Calculated properties

## monoclinic K$_{2}$Pt$_{2}$Sn (C2/c), (110) surface plane
r2SCAN+rVV10 results
workfunction: 2.22 eV

## ScPt2In2 (P-3m1)
PBEsol results
cell volume per atom: 19.7 A^3/atom

## rhombohedral Ba$_{3}$V$_{2}$S$_{8}$ (R-3m), (10-11) surface plane
r2SCAN+rVV10 results
surface formation energy: 0.47 J m⁻²

## tetragonal tantalum arsenide (TaAs) (I4$_{1}$md)
RPBE results
remark: −1.01 eV and −0.88 eV on other faces
ΔE_H (RPBE): -0.558 eV

## triclinic Ba$_{3}$Si$_{2}$B$_{6}$O$_{16}$ (P-1), (011) surface plane
r2SCAN+rVV10 results
electron affinity E$_{ea}$ calculated with a semilocal XC functional: 0.72 eV
ionisation potential from a semi-local functional: 6.96 eV

## perovskite CaCrO$_{3}$
HSE06 results
computed E$_{g}$ (direct): 2.34 eV
density: 4.48 g/cm³
decomposition energy (negative if stable): 64 meV/atom

## cubic Cu$_{6}$SnO$_{8}$ (Fm-3m)
r2SCAN results
bulk modulus K: 150 GPa

## K2NiF4-type Ba$_{2}$ZrO$_{4}$
PBEsol results
cell volume per atom: 16.6 A^3/atom
observed: volume = 17.16 Å³/atom (diffraction)

## trigonal Ba$_{7}$CaPt$_{8}$Te$_{8}$O$_{48}$ (P312), (0001) surface plane
r2SCAN results
surface formation energy: 0.90 J m⁻²

## tetragonal NaHf$_{4}$N$_{5}$ (I4/m), (001) surface plane
r2SCAN results
workfunction: 2.01 eV

## tetragonal KLiO (P4/nmm)
r2SCAN+rVV10 results
formation enthalpy: -1.60 eV atom⁻¹

## CaCu4Ga2 (I4/mmm)
r2SCAN results
density: 6.95 g/cm³
decomposition energy (negative if stable): 78 meV/atom
E$_{coh}$: 3.51 eV atom⁻¹
DOS at E$_{F}$: 0.30 per eV per atom

## Sc2Ge (Pnma)
r2SCAN results
shear elastic modulus: 43 GPa
tensile modulus: 107 GPa

## triclinic CaGe$_{2}$O$_{5}$
r2SCAN results
donor level depth E$_{C}$ − E$_{D}$ (hydrogenic model): 51.2 meV
orbit radius of a donor electron in the hydrogenic model: 12.4 angstrom
static dielectric constant for point-charge screening: 11.3

## cubic Os$_{3}$Ge$_{7}$ (Im-3m), (110) surface plane
r2SCAN results
surface formation energy: 1.34 J m⁻²

## rhombohedral Rb$_{4}$SrI$_{6}$ (R-3c)
HSE06 results
computed bandgap energy: 4.71 eV

## orthorhombic LaYTi$_{2}$O$_{6}$ (Pmc2$_{1}$)
r2SCAN+U results
formation enthalpy: -3.57 eV atom⁻¹

## V2O3 (Ia-3)
HSE06 results
magnetic moment: 0.00 μB/atom

## fcc La (Fm-3m), (331) surface
r2SCAN results
workfunction: 2.92 eV
observed: La (P63/mmc): work function = 3.5 eV (photoelectric measurement)

## hexagonal YMgPd (P-62m)
r2SCAN results
lowest antisite pair formation energy: 0.78 eV

## orthorhombic Ca$_{3}$AlSb$_{3}$ (Pnma)
r2SCAN+rVV10 results
computed bandgap energy: 0.57 eV
observed: band gap = 0.65 eV

## Heusler Rh$_{2}$MnGe
r2SCAN results
maximum local magnetic moment: 3.87 Bohr magnetons
magnetisation μ$_{0M}$: 1.06 T
abs((N_↑ − N_↓)/(N_↑ + N_↓)) at E$_{F}$: 83 %
magnetic energy difference ΔE = E$_{other}$ − E$_{FM}$ (lowest-energy other order): 144 meV per magnetic atom
observed: saturation moment per atom = 1.16 μB (L2_1 Heusler)

## chalcopyrite cadmium germanium phosphide (I-42d), start: r²SCAN
GW (G0W0 from r2SCAN) results
computed bandgap energy: 1.65 eV
observed: band gap = 1.8 eV (0 K)

## monoclinic Li$_{3}$Zn$_{2}$SbO$_{6}$ (C2/m)
HSE06 results
computed E$_{g}$ (direct): 4.78 eV
density: 5.31 g/cm³
decomposition energy (negative if stable): 22 meV/atom